First-principles data

AgYbGe (P-62m) | OFR2 | net magnetic moment μ: 0.00 μB per atom
MgCu2-type Al2Ca | PBE0 | ΔHf: -0.34 eV per atom; vs lab value: formation enthalpy -100 kJ/mol
NaB15 (Imma) | r2SCAN | ΔHf: -0.07 eV per atom
Ni3Sn4 (C2/m) | optB88-vdW | bulk elastic modulus: 97 GPa
chalcopyrite cadmium germanium diphosphide, on the r2SCAN structure | r²SCAN with independent particles and r²SCAN's gap (remark: at long wavelengths) | index of refraction: 3.33 | birefringence δ: 0.0147; vs lab value: refractive index 3.15 (chalcopyrite, at 10600 nm), size of the birefringence 0.0551 (at 850 nm, optically positive, prism)
tetragonal sodium tetrahydroborate (P42/nmc) | vdW-DF3-opt2 (remark: in the model cell's axes, which needn't be the real crystal's) | c11: 44.3 GPa | c12: 9.1 GPa | c13: 11.7 GPa | c33: 49.3 GPa | c44: 9.5 GPa | c66: 9.4 GPa
alpha-stannous oxide (P4/nmm) | HSE06 | theoretical minimum direct band gap: 2.68 eV; vs lab value: smallest direct gap 2.5 eV
BiMn2O5 (Pbam) | r2SCAN | polycrystalline Poisson's ratio ν: 0.281 | c11: 164 GPa | c12: 106 GPa | c13: 86.2 GPa | c33: 285 GPa | c66: 71.5 GPa
orthorhombic perovskite samarium scandium oxide | HSE06 (remark: of the electrons alone, at long wavelengths) | index of refraction: 2.05 | birefringence δ: 0.0511; vs lab value: SmScO3 (Pnma): refractive index 2.07 (film, ellipsometry at 400 nm)
NbTbBa2O6 (I4/m) | revPBE | ΔHf: -2.92 eV per atom
neodymium ferrite (NdFeO3) (Pnma) | LDA (remark: 4f moments left out) | m_spin(Fe): 2.11 μB; vs lab value: ordered moment 4.57 μB (for Fe, 43 K, neutron powder diffraction)
ZrSeS (P3m1) | HSE06+D3 | theoretical minimum direct band gap: 1.92 eV
tetragonal Pb2CsBr5 | optB86b-vdW | mean atomic volume: 33.5 Å^3/atom
L21 VRu2Si | B3LYP | mean atomic volume: 13.2 Å^3/atom
T′-phase neodymium copper oxide | revPBE | unit cell dimension a: 4.005 Å | unit cell dimension c: 12.469 Å; vs lab value: a = 3.942, c = 12.12 Å (tetragonal)
zircon-type dysprosium orthovanadate | r2SCAN | shear modulus (isotropic average): 54.6 GPa | aggregate Young's modulus: 146 GPa | polycrystalline Poisson's ratio ν: 0.333 | c11: 265 GPa | c12: 50.9 GPa | c13: 90.9 GPa; vs lab value: C11 242 GPa, C12 50 GPa (tetragonal I4_1/amd, 298 K, Brillouin scattering)
TiRu2Ge (Fm-3m) | HSE06+D3 | theoretical minimum direct band gap: 0.97 eV
Na2Be4(B2O5)(BO3)2 (P1) | PBE | ΔHf: -2.50 eV per atom
cubic perovskite barium iridium trioxide | LAK | mean atomic volume: 13.6 Å^3/atom; vs lab value: volume 13.79 Å³/atom (diffraction)
BiRbGeS4 (P21/c) | r²SCAN0 | unit cell dimension a: 6.650 Å | b: 6.962 Å | unit cell dimension c: 18.076 Å | ∠(a, c): 108.30 °
α-MgH2 (P42/mnm), on the r2SCAN structure | G0W0 and the Bethe-Salpeter equation, for the lowest exciton, which may be dark or indirect (remark: estimated for the indirect exciton, with the direct one at 6.58 eV) | theoretical optical gap E_opt: 5.68 eV
SrLiBO3 (P21/c) | HSE06 | theoretical bandgap energy: 6.18 eV; vs lab value: SrLiBO3 (P21/c): optical gap 5.81 eV (powder, sol-gel phosphor host, Gd-doped samples studied, diffuse reflectance)
Cd4As2Br3 (Pa-3) | r²SCAN0 | theoretical minimum direct band gap: 2.75 eV
hafnium tin carbide MAX phase | HSE06+D3 | c33: 285 GPa | c44: 123 GPa | c66: 111 GPa
Au2Ti (I4/mmm) | AM05 | unit cell dimension a: 3.408 Å | unit cell dimension c: 8.453 Å; vs lab value: a = 3.43 Å
orthorhombic europium manganite | PBE | m_spin(Eu): 6.26 μB | m_spin(Mn): 2.78 μB
malayaite (SnCaSiO5) | BEEF-vdW | unit cell dimension a: 6.806 Å | b: 9.004 Å | unit cell dimension c: 7.265 Å | ∠(a, c): 113.65 °; vs lab value: a = 6.668 Å (X-ray diffraction, on the paper's own axes)
niobium(V) iodide (NbI5) (P-1) | r²SCAN+D3 | mean atomic volume: 39.1 Å^3/atom; vs lab value: volume 37.95 Å³/atom (diffraction)
nickel thiophosphate (NiPS3) (C2/m) | optB86b-vdW | unit cell dimension a: 5.788 Å | b: 10.029 Å | unit cell dimension c: 6.530 Å | ∠(a, c): 106.78 °; vs lab value: a = 5.816, b = 10.074, c = 6.621 Å (monoclinic layered, single crystal, 293 K, single-crystal XRD, on the paper's own axes)
ferroelectric LiTaO3 (R3c) | optB86b-vdW | mean atomic volume: 10.6 Å^3/atom; vs lab value: volume 10.57 Å³/atom (293 K, diffraction)
CsIO3 (R3m) | HSE06+D3 | mean atomic volume: 19.7 Å^3/atom; vs lab value: volume 20.37 Å³/atom (296 K, diffraction)
PtGd (Pnma) | BEEF-vdW | ΔHf: -1.22 eV per atom; vs lab value: formation enthalpy -218.6 kJ/mol (powder, direct synthesis calorimetry)